DFT results

## wurtzite zinc oxide, -0.8% (112̄0) biaxial strain
TASK results
computed bandgap energy: 2.04 eV
experiment: unstrained ZnO (P63mc): band gap = 3.24 eV (powder, diffuse reflectance)

## YSc2In3Se6 (C2/m)
PBEsol results
remark: doubtful: it relaxed to a cell whose proportions differ from the given one's by over 8%
shear sound speed (polycrystalline): 2.221 km s⁻¹
elastic Debye temperature θD: 250.5 K

## Si₂YZn₂ (C2/m), at the lattice parameters of YAl₂Si₂
PBEsol results
D(E) averaged from about 0.2 eV below to about 0.2 eV above EF: 0.308 states/eV per atom
directionally averaged bare plasma frequency: 5.731 eV
direction-averaged resistivity scaling figure of merit (ρ0λ): 12.79 10⁻¹⁶ Ω m²

## Ni₃Pt (R3̄m)
SOGGA11 results
volume per atom: 12.7 Å^3/atom

## Ag₈ScTi (P4/m)
r2SCAN results
ρ_calc: 9.196 g/cm3
mean nearest-neighbour (NN) spacing: 2.865 Å
cell parameter a: 6.556 Å
unit-cell edge length c: 4.016 Å
mean bond length between the Ti site and its 12 nearest neighbours: 2.872 Å

## IrLa₆O₁₂ (R3̄), ε_[0001] = +2.4%, uniaxial
HSE06 results
remark: without LO-TO splitting
ω_max(Γ): 690 cm⁻¹

## CdGa₆W₃Zn₂ (Fmmm)
PET-OMAD-S (machine-learned potential) results
remark: without LO-TO splitting
ω_max(Γ): 249 cm⁻¹

## CaCdS₃Zn (Cm)
PET-OMAD-S (machine-learned potential) results
frequency of the lowest Γ-point optical mode (negative values denote imaginary frequencies): 50.06 cm⁻¹

## MgSSe₄Zn₄ (R3m)
r2SCAN results
remark: without LO-TO splitting
ω_max(Γ): 339 cm⁻¹

## Ni₄ReSc (F4̄3m)
MACE-MPA-0 (machine-learned potential) results
remark: without LO-TO splitting
ω_max(Γ): 355 cm⁻¹

## CdHg₃Se₆Zn₂ (P3m1)
PET-MAD-S 1.6 (machine-learned potential) results
remark: without LO-TO splitting
ω_max(Γ): 223 cm⁻¹

## rock-salt ScP (Fm-3m)
PBEsol results
isotropic Poisson ratio (VRH): 0.236
vL (polycrystal): 7.441 km s⁻¹
shear sound speed (polycrystalline): 4.373 km s⁻¹
elastic Debye temperature θD: 550.0 K

## ZrGa2-type Al₂Ti
LDA results
volume per atom: 15.1 Å^3/atom
experiment: volume = 16.09 Å³/atom (diffraction)

## SrTe (strontium telluride) (P6₃/mmc)
TASK results
computed direct band gap: 3.559 eV
experiment: SrTe (Fm-3m): smallest direct gap = 3.6 eV (optical spectroscopy)

## CaSnTe₂ (P4/mmm)
SCAN results
volume per atom: 32.2 Å^3/atom

## As₂Ga₄InN₃ (R3m)
PET-OMAD-S (machine-learned potential) results
remark: without LO-TO splitting
ω_max(Γ): 609 cm⁻¹